Formula, Symmetry, System, Theory, Remark, Result, experimental value
Na₂O₂Pt, Immm, "(001) biaxial strain, ε = +1.2%", GGA-PBE, -, cell parameter a 3.213 Å; b 4.698 Å; cell parameter along the c axis 9.504 Å; calculated density 6.322 g cm⁻³; mean nearest-neighbour distance 2.195 Å; shortest O–neighbor distance in the first coordination shell 2.075 Å, "Na2O2Pt (Immm): a = 3.119, b = 4.585, c = 9.588 Å (diffraction, on the paper's own axes)"
AlNiO₄Sr, C2, -, PBE+U, -, net magnetic moment μ 0.0 μB per atom, -
Mo₆S₈Sb, R3̄, "(0001) biaxial strain, ε = +4.5%", DFT-LDA, -, volume 19 Å³ per atom, -
Mg3Cd3Zn2S8, C2/m, at 4.5 GPa, vdW-DF-cx, -, volume 17 Å³ per atom, -
NSSn₂, P4/mmm, -, GGA-PBE, -, formation energy per atom 0.4 eV atom⁻¹, -
GeSc2Se4, -, "sheet, +1.5% biaxial strain in its plane", rev-vdW-DF2, doubtful, electron affinity 5.1 eV, -
S₂Si, P6₂22, -, SevenNet-l3i5 (machine-learned potential), -, formation energy per atom -0.4 eV atom⁻¹, "S2Si (Ibam): formation enthalpy = -250.6 kJ/mol, or -0.8658 eV/atom (298 K)"
Nb3Ta3Al2, R32, -, GGA-PBEsol, doubtful, cell parameter a 7.291 Å; cell parameter along the c axis 8.882 Å, -
BaO₉Sr₂Ti₃, Cmmm, "+2% biaxial strain in (001), no Poisson relaxation", BLYP, -, theoretical VBM–CBM gap 1.7 eV, -
ordered Ta₀.₅Nb₀.₅Co₂, P3̄m1, "+2% biaxial strain in (0001), no Poisson relaxation", GGA-PBE, doubtful, strain energy per atom 14.02 meV atom⁻¹, -
Ge, -, under 1.5 GPa, PBE+rVV10L, -, Hill-averaged shear modulus GH 44.41 GPa; VRH-averaged elastic modulus E 109.6 GPa; second-order elastic constant C11 112.0 GPa; second-order elastic constant C12 46.87 GPa; second-order elastic constant C44 54.65 GPa; isotropic Poisson ratio (VRH) 0.234, "Ge (Fd-3m): shear modulus = 54.5 GPa (isotropic aggregate from single-crystal data); Ge (Fd-3m) at ambient pressure: Young's modulus = 130 GPa, C12 = 48 GPa (single crystal, 300 K), Poisson's ratio = 0.207 (isotropic average of measured elastic constants); Ge (cubic, Fd-3m) at ambient pressure: C11 = 126 GPa (single crystal); Ge (diamond, Fd-3m) at ambient pressure: C44 = 67 GPa (single crystal)"
GaAlP2, P3m1, -, DFT-LDA, -, volume 20 Å³ per atom, -
WMoS4, -, sheet, SevenNet-0 (machine-learned potential), doubtful, formation energy per atom -0.9 eV atom⁻¹, -
NTiW, P3m1, -, GGA-PBEsol, -, second-order elastic constant C13 191.9 GPa; second-order elastic constant C33 467.1 GPa; second-order elastic constant C44 126.5 GPa; isotropically averaged Drude plasma energy 5.436 eV; ab-plane unscreened plasma frequency 5.295 eV; c-axis Drude plasma frequency 5.708 eV, -
HfLiZr₂, Pmm2, "ε_[001] = -0.75%, uniaxial", PW91, -, theoretical VBM–CBM gap 0.0 eV, -
MgZnO2, P3m1, "-2.25% biaxial strain in the (0001) plane, other dimensions held", HSE06@PBE, -, theoretical smallest direct gap 3.722 eV, "MgZnO2 (alloy, P63mc): band gap = 4.5 eV (film)"
MnSb₂Se₄, C2/m, ferromagnetically ordered, r2SCAN meta-GGA, -, net magnetic moment μ 0.7 μB per atom, -
ordered Mg₀.₇₅Cd₀.₁₂₅Zn₀.₁₂₅Se, Cmmm, -, MACE-MPA-0 (machine-learned potential), -, formation energy per atom -1.0 eV atom⁻¹, -
Ni, Fm-3m, -, PW91, -, second-order elastic constant C12 158.2 GPa; second-order elastic constant C44 124.4 GPa; largest local magnetic moment (spin contribution) 0.655 Bohr magnetons; isotropic Poisson ratio (VRH) 0.299; longitudinal wave velocity of the polycrystalline aggregate 5.958 km s⁻¹; polycrystalline transverse sound velocity 3.188 km s⁻¹, "C12 = 147.3 GPa (cubic, single crystal, 298 K), C44 = 125 GPa (fcc), ordered moment = 0.6 μB (fcc, for Ni, 0 K, neutron diffraction), Poisson's ratio = 0.312 (fcc), longitudinal speed of sound = 5.63 km/s (polycrystal, 293 K), transverse speed of sound = 3 km/s (298 K)"
ordered YTa₀.₅Nb₀.₅O₄, P2, -, HSE06 hybrid DFT, -, theoretical smallest direct gap 5.351 eV, -
CdCu₂O₄Sn, C2/m, -, GGA-PBEsol, -, formation energy per atom -1.1 eV atom⁻¹, -
MnPtPdNi, Pmmm, on the lattice of MnCoPdNi, GGA-PBE, -, net magnetic moment μ 1.1 μB per atom, -
ordered ZnS₀.₂Se₀.₄Te₀.₄, Imm2, -, r2SCAN meta-GGA, -, formation energy per atom -0.7 eV atom⁻¹, -
delafossite AlCuO₂, R3̄m, "(0001) biaxial strain, ε = +1.6%", GGA-PBEsol, -, strain energy per atom 4.965 meV atom⁻¹; half-trace of the in-plane stress tensor (compression negative) 5.181 GPa, -